Computed values

* MgHgTe2 (Pmn21), (100) surface, 11.5 Å film: WC electron affinity 3.8 eV
* cubic InTi3 (Pm-3m), (111) slab, 4.7 Å thick layer: PBEsol work function 4.3 eV
* monoclinic NiHf3Si3 (C2/m), substitutional iron on the nickel site, substituted fraction x = 1/6: r2SCAN substitution energy 1.0 eV
* cubic ordered Mg0.75Cd0.25Se (P-43m): LDA volume 26 Å³/atom
* rhombohedral LiH3N3C3O3Cl (R3m): PBEsol+SOC computed widest gap near the Fermi level 4.739 eV, computed gap between filled and empty levels 4.739 eV
* CoAgAl2 (I-4m2), (100) surface, 11.0 Å film: vdW-DF-cx (remark: doubtful: it includes the strain energy of another functional's geometry) surface energy 1.8 J/m2
* orthorhombic CdCaBaPAs (Cmc2_1), (110) slab, 12.7 Å thick layer: HSE06 electron affinity 1.8 eV
* alpha-PbO2-type GeO2 (Pbcn), substitutional gold on the germanium site, substituted fraction x = 1/16: r2SCAN substitution energy 7.0 eV
* V6WSi (Pm-3), Hf substituting for V, 1 in 24: HSE06 substitution energy 1.3 eV
* rhombohedral Sn2O3 (R-3), 2D slab, number of layers: 1: LDA ionization potential 5.7 eV
* SrTe (P63/mmc), (10-10) surface, 8.0 Å film: HSE06 computed smallest direct gap 2.850 eV [lab value: bulk SrTe (Fm-3m): smallest direct gap 3.6 eV (optical spectroscopy)]
* rhombohedral Cu2Pt6CaBa3 (R3m): SevenNet-0 (machine-learned potential) transverse speed of sound in a polycrystal 1.552 km/s, elastic Debye temperature 189.4 K